Computed values

[GW (G0W0@PBE)] CdI2-type magnesium dibromide, (0001) in-plane biaxial strain of +0.5%: computed energy band gap = 6.37 eV; vs measured: unstrained MgBr2 (P-3m1): band gap = 8.2 eV
[GW (G0W0@PBE)] Ga3P2As in #156, (0001) in-plane biaxial strain of +1.6%: computed energy band gap = 1.52 eV
[HSE06@PBE] alpha-SnS in Pnma (remark: doubtful): computed energy band gap = 1.24 eV; vs measured: band gap = 1.11 eV (orthorhombic, single crystal, 77 K, indirect, optical absorption)
[PBE+D3] cadmium silicon diarsenide in #156, 2 GPa: computed energy band gap = 0.00 eV; vs measured: CdSiAs2 (I-42d) at ambient pressure: band gap = 1.6 eV
[GLLB-SC] lithium iodate in #173, (0001) in-plane biaxial strain of -2%: computed energy band gap = 5.47 eV; vs measured: unstrained LiIO3 (P63): band gap = 4.0 eV (298 K)
[DFT (LDA)] zinc-blende GaAs in F-43m, -0.75% biaxial strain in the (110) plane: computed energy band gap = 0.47 eV; vs measured: unstrained GaAs (cubic, F-43m): band gap = 1.4 eV (298 K)
[DFT-PBE] V2SnSiH2 in #25, lattice fixed to that of V2SnGeH2: computed energy band gap = 0.00 eV
[LAK] SiCO4 in #9: computed energy band gap = 7.52 eV
[DFT-PBE] HfCd in P4/nmm, on the lattice of TiCd: computed energy band gap = 0.00 eV
[DFT (r2SCAN)] Ti3Sn in #225: computed energy band gap = 0.00 eV
[DFT (LDA)] Ta2Si2CGe3 in #35, 12 GPa: computed energy band gap = 0.00 eV
[vdW-DF2] MgTiCo6C2 in #123, +1% [100] uniaxial strain: computed energy band gap = 0.00 eV
[optB86b-vdW] ThTc2Si2 in I4/mmm, -1.6% biaxial strain in the (001) plane: computed energy band gap = 0.00 eV
[WC] CuS in P42/mmc, +1.6% uniaxial strain along [100], other dimensions held: computed energy band gap = 0.00 eV
[DFT (r2SCAN)] Ca2YCP in P4/mmm: computed energy band gap = 0.00 eV
[PBE0] zincblende cadmium(II) sulfide in #216: computed energy band gap = 2.61 eV; vs measured: band gap = 2.53 eV (zincblende, 0 K, direct)
[WC] lithia in #224: computed energy band gap = 2.56 eV; vs measured: Li2O (Fm-3m): optical gap = 6.6 eV (optical absorption)
[r2SCANh] ScGaB2N4 in #111, +0.8% [110] uniaxial strain: computed energy band gap = 3.42 eV
[DFT (r2SCAN)] ScBa2NbO6 in #123, (001) in-plane biaxial strain of -0.8%: computed energy band gap = 0.88 eV
[WC] PtFe3 in #166: computed energy band gap = 0.00 eV
[PBEsol+U] Li2FeP2S6 in #149, (0001) in-plane biaxial strain of +1.5%: computed energy band gap = 0.00 eV
[HSE06@PBE] rutile stannic oxide, applied [100]–[001] shear of +3.38%: computed energy band gap = 2.71 eV; vs measured: unstrained SnO2 (rutile, P42/mnm): band gap = 3.59 eV
[PBE0@PBE] ZnGeO3 in Ibam, on the lattice of ZnSiO3: computed energy band gap = 5.06 eV
[LAK] indium tribromide in #176: computed energy band gap = 2.68 eV
[GW (G0W0@PBEsol)] ScInN2 in R-3m, +3.6% biaxial strain in the (0001) plane: computed energy band gap = 2.39 eV
[DFT (r2SCAN)] ordered TiSi0.625Ge0.375 in #10, (001) in-plane biaxial strain of +4.5%: computed energy band gap = 0.00 eV
[DFT (LDA)] HfTiSi2O8 in #119: computed energy band gap = 2.47 eV
[WC] ZrMoCN in R3m: computed energy band gap = 0.00 eV
[GW (G0W0@PBE)] AuCu3O2 in #166, 2.5 GPa: computed energy band gap = 0.99 eV
[PBE0@PBE] WSTe in #160, applied [0001]–[1-100] shear of +1.5%: computed energy band gap = 1.50 eV
[HSEsol] ScGe2SbSe5 in #156: computed energy band gap = 0.87 eV
[hybrid DFT (HSE06)] AlB5N6 in #38: computed energy band gap = 3.79 eV